Computed values

[PBE] ErCoZn3 [No. 221]: unit-cell parameter a = 6.288 Å
[GW (G0W0@PBE)] wurtzite GaAs [P63mc]: calculated lowest direct bandgap = 0.841 eV; vs measured: GaAs (F-43m): band gap 1.4 eV (300 K)
[PET-OMAD-S+D3(BJ) (machine-learned potential)] Pb3LaTa3O12 [No. 160], +2% strain applied along the [0001] axis: cell volume per atom = 13.2 Å³ per atom
[PBEsol] MnCO3 [No. 167], at 5 GPa: unit-cell parameter a = 4.727 Å, cell length c = 15.01 Å, density ρ = 3.944 g/cm³, ⟨dNN⟩ = 1.461 Å, avg. NN distance at the Mn site (6 neighbors) = 2.139 Å; vs measured: MnCO3 (calcite type (rhodochrosite), R-3c) at ambient pressure: a = 4.777, c = 15.664 Å (299 K, X-ray diffraction); MnCO3 (rhodochrosite, R-3c) at ambient pressure: density 3.69 g/cm³ (natural mineral, typical average)
[r2SCAN] Sc2GaAlO6 [No. 146], at the lattice parameters of Sc2InAlO6: K0 = 126 GPa
[PBEsol] Zr3Mo3Si2 [R32], -2% biaxial strain in the (0001) plane: out-of-plane strain normal to (0001) = 1.991 %
[HSE06] rutile GeO2, biaxially strained by +0.75% in the (001) plane: calculated lowest direct bandgap = 2.653 eV; vs measured: unstrained GeO2 (rutile, P42/mnm): band gap 4.68 eV (10 K, optical absorption)
[PBE] rhombohedral BaTiO3 [No. 160], biaxially strained by -1.6% in the (10-10) plane: strain energy per atom = 3.838 meV/atom, mean in-plane normal stress in the tension-positive convention = -2.728 GPa